EuZnGeS4 in Fddd, orthorhombic was studied in revPBE (remark: in its own antiferromagnetic order), where its magnetic moment per atom equals 0.00 Bohr magnetons per atom. pyrite-type SiAs2 was studied in revPBE, where its formation energy per atom equals 0.10 eV/atom. In experiments on SiAs2 (Pbam), the formation enthalpy is -11.1 kJ/mol (298 K, direct synthesis drop calorimetry).